Calculated properties

compound; symmetry; case; functional; remark; result; measured
CsKH2F4; I422; (100) surface, 5.9 Å slab; HSE06@PBE; doubtful: the cells may differ in a second way, such as a distortion that only some of them made, so their differences needn't come from the stated change; calculated band gap 8.6 eV; -
Ga3AlN4; P3m1; neutral Ga-on-Al antisite, 32-atom cell, from the pure elements; PET-OMat-S (machine-learned potential); -; formation energy E_f 1.9 eV; -
WGeSi; C2/m; -; PBEsol; -; "lattice parameter a 8.636 Å; b 3.256 Å; unit-cell edge length c 6.530 Å; mass per unit volume 11.11 g/cm3; avg. NN distance rNN 2.612 Å; angle between the a and c axes of the conventional cell 112.2 °"; -
GeSiO4; Cmmm; (010) surface, 12.3 Å slab; PBE0@PBE; -; conduction band minimum below the vacuum level 4.5 eV; -
lanthanum yttrium oxide; -; thin (010)-oriented layer, ~8 Å thick, indexed on the ordered crystal's axes; r2SCAN; -; ionization potential 4.4 eV; -
Ge3BrI5; P3m1; neutral Br vacancy, 36-atom cell; rVV10; -; "average outward displacement of the defect's nearest neighbors -0.157 Å; maximum host-atom displacement 0.233 Å"; -
Al5GaP3As3; Cm; -; GFN1-xTB (tight binding); -; average volume per atom 22 Å^3/atom; -
titanium monosilicide; Cmmm; (100) surface, 3.6 Å slab; RPBE; -; workfunction 3.6 eV; -
Pt4GeSi; Cmmm; neutral Si-on-Ge antisite, 24-atom cell, from the pure elements; r2SCAN; -; formation energy E_f -1.0 eV; -
IrCuAl2; P4/mmm; (110) surface, 10.5 Å slab; PBE; -; calculated band gap 0.0 eV; -
V2NbTe6; C2/m; neutral vanadium-site vacancy (v_V), supercell size: 27 atoms; PBEsol; -; "average outward displacement of the defect's nearest neighbors -0.091 Å; maximum host-atom displacement 0.430 Å"; -
Mo2SSe3; Cm; -; PBE+D3(BJ); -; formation enthalpy -0.8 eV/atom; -
InGaSe2; C2/m; isolated sheet, 4L; PET-OMat-S+D3(BJ) (machine-learned potential); -; energy of cleavage 0.4 J/m^2; -
Sr2SbVO6; Pm; -; PBE; -; magnetic moment per atom 0.1 μB/atom; -
FeNi; P-6m2; (11-20) surface, 7.6 Å film; EAM (force field); -; surface energy per unit area 1.9 J/m^2; -
YAlO3; -; (11-20) film, about 8 Å thick (on the ordered crystal's own axes), with S for the outermost O; r2SCAN; -; ionization potential 7.8 eV; -
spinel CdGa2O4; Fd-3m; neutral Cd vacancy, 28-atom cell, from the pure elements; PBE+D3(BJ); doubtful: it includes the strain energy of another functional's geometry; formation energy E_f 5.7 eV; -
Hf2ZrTiN4Br4; Fmm2; -; HSEsol; -; calculated minimum direct band gap 2.452 eV; -
BaSnS2; -; thin (010)-oriented layer, ≈12-Å-thick layer; HSE06@PBE; -; ionization potential 4.1 eV; -
LaTaN2O; Fmmm; -; MACE-MPA-0 (machine-learned potential); -; formation enthalpy -2.0 eV/atom; -
NiCdSn2; P-3m1; (10-10) surface, 14.6 Å film; PBEsol; -; surface energy per unit area 0.9 J/m^2; -
InSbTeSe2; -; isolated sheet; HSE06; doubtful; ionization potential 5.9 eV; -
zincblende zinc(II) oxide; -; -; PBEsol+D3; -; average volume per atom 12 Å^3/atom; ZnO (P63mc): volume 11.80 Å³/atom (diffraction)
Mg3ZnO4; -; thin (100)-oriented layer, around 8 angstroms thick, outermost magnesium swapped out for copper; PBE; -; magnetic moment per atom 0.0 μB/atom; -
KNa4Cl5; C2/m; -; SCAN; -; "calculated largest energy gap near the Fermi level 5.810 eV; calculated occupied-unoccupied gap 5.810 eV"; -
rhombohedral tungsten disulphide; -; isolated sheet, 1L nanosheet; optB88-vdW; -; ionization potential 5.9 eV; WS2 (R3m): ionisation energy 5.74 eV (film, 1 layer)
gamma-indium monoselenide; R3m; isolated sheet, 1L nanosheet; TPSS; -; ionization potential 6.1 eV; -
SnGeSiN4; P2_1/m; neutral antisite germanium on the tin sublattice (Ge_Sn), 28-atom supercell, referenced to the pure elements; revPBE+D3(BJ); doubtful: it includes the strain energy of another functional's geometry; formation energy E_f -0.6 eV; -
Ge5Si3; Cm; neutral germanium-site vacancy (V_Ge) (site 1 of 5), 32-site supercell, μ_Si at the Si-rich limit; LDA; doubtful: it includes the strain energy of another functional's geometry; formation energy E_f 2.7 eV; -
Hf2CN; Pmmn; (010) surface, 6.8 Å slab; PBEsol; -; surface energy per unit area 1.9 J/m^2; -
Ga4Al2Sb3N3; Pm; -; PBEsol; -; electronic density of states near the Fermi level (within about 0.4 eV) 0.217 states/eV per atom; -
zincblende SiGe; F-43m; neutral silicon-site vacancy (V_Si), 54-site supercell, μ_Ge at the Ge-rich limit; r2SCAN; doubtful; formation energy E_f 2.6 eV; -